Computed values

When Ti2NbC [C2/m] is calculated with DFT (r2SCAN), the average volume per atom is 14.3 Å³/atom.

When AlCsH₆Mg [Imma] is calculated with DFT (r2SCAN), the average volume per atom is 12.7 Å³/atom.

We ran r²SCAN+rVV10 on Ce₂Cs₃ScTe₆ [C2/m] and found that its average volume per atom is 39.9 Å³/atom.

When AuCoLa₂ [Amm2] is calculated with DFT (r2SCAN), the average volume per atom is 24.9 Å³/atom.

When Bi₃SrZr [Pbcm] is calculated with r²SCAN+rVV10, the average volume per atom is 31.5 Å³/atom.

When Cs₂GaScTe₄ [Fddd] is calculated with r²SCAN+rVV10, the average volume per atom is 41.9 Å³/atom.

When Ba7Fe7F34 [C2/m] is calculated with r²SCAN+U, the average volume per atom is 15.2 Å³/atom.

When AlLi₃O₅Si [Pna2₁] is calculated with DFT (r2SCAN), the average volume per atom is 9.9 Å³/atom. As measured, it has a volume of 9.91 Å³/atom (296 K, diffraction).